Compound, Space group, Case, Functional, Volume [Å³ per atom], expt.
InAl7N8, P3m1, -, SCAN, 10.9, -
rhombohedral ordered Mg0.75Zn0.25S0.25Te0.75, R3m, -, r²SCAN+D4, 29.2, -
PtS, P42/mmc, +2% uniaxial strain along [100], PET-OMat-S (machine-learned potential), 19.2, unstrained PtS (P42/mmc): volume 18.36 Å³/atom (diffraction)
Li3Ga, Fm-3m, -3.6% biaxial strain in the (110) plane, PET-OMat-S (machine-learned potential), 15.0, -
BaHOI, P63mc, -, r²SCAN+D3(BJ), 26.1, -
rhombohedral Bi2SbS, R-3m, -, HSE06 hybrid DFT, 28.1, -
K2CN2, C2/m, -, rMS-RPBEl, 19.9, -
rhombohedral scandium titanium phosphide (ScTiP2), R-3m, under 20 GPa pressure, r2SCAN meta-GGA, 14.9, -
tetragonal Cr-Sn compound CrSn2, I4/mmm, -, GGA-PBEsol, 18.2, CrSn2 (Fddd): volume 19.68 Å³/atom (diffraction)
tetragonal Ti-Pt-Zn compound TiPtZn, P4/nmm, -, r²SCAN+SOC, 15.6, -
rhombohedral Al3BP4, R3m, -, PET-MAD-S 1.6 (machine-learned potential), 18.4, -
tetragonal Ga4NSbPAs, I-4, -, GGA-PBEsol, 19.8, -
rhombohedral CuInTe2 (copper indium telluride), R3m, -, GGA-PBEsol, 29.5, CuInTe2 (I-42d): volume 29.33 Å³/atom (diffraction)
monoclinic BaSeI, C2/m, -, r2SCAN meta-GGA, 39.8, -
β-cristobalite silica, I-42d, -, GGA-PBEsol, 15.2, SiO2 (P3121): volume 12.58 Å³/atom (diffraction)
orthorhombic yttrium zinc silicide (Y2ZnSi2), Immm, -, DFT-LDA, 19.1, -
Ta2PtGa3, R-3m, -, PET-OMat-S (machine-learned potential), 15.8, -
NbRuPtAl, I-4m2, -, SevenNet-l3i5 (machine-learned potential), 15.4, -
orthorhombic BiSbIn2O6, Pmn21, -, GGA-PBEsol, 13.5, -
hexagonal molybdenum rhenium silicide (MoReSi), P-62m, -, DFT-LDA, 13.8, -
rhombohedral ordered Sr1.5Ca0.5NF, R-3m, -, SevenNet-0 (machine-learned potential), 18.6, -
trigonal GaB2P3, P3m1, -1.6% (0001) biaxial strain, r2SCAN meta-GGA, 13.9, -
chalcopyrite AgGaSe2, I-42d, -, PET-MAD-S 1.6 (machine-learned potential), 24.9, volume 24.42 Å³/atom (diffraction)
tetragonal Ta-Rh compound TaRh, P4/mmm, -, BEEF-vdW, 16.0, -
trigonal molybdenum ruthenium iridium oxide (MoRuIrO6), P3m1, +1% (0001) biaxial strain, PET-OMat-S (machine-learned potential), 10.1, -
Zr4FeNi, I422, -, HISS, 18.7, -
trigonal strontium ruthenium iridium selenide (SrRuIrSe6), P312, -, HSE06 hybrid DFT, 22.6, -
MgLaPd2, P4/mmm, -, GGA-PBEsol, 19.6, -
monoclinic lithium magnesium iodide (Li2MgI4), C2/m, -, GGA-PBEsol, 32.0, -
monoclinic ordered Sc0.25In0.25Ga0.5N, P2/m, uniaxial [001] strain of +3%, r2SCAN meta-GGA, 10.9, -
hexagonal NaAlAsH, P63mc, -, MS-B86bl, 19.5, -
monoclinic rubidium gold indium bromide (Rb2AuInBr4), P2/m, -, MACE-MPA-0 (machine-learned potential), 42.1, -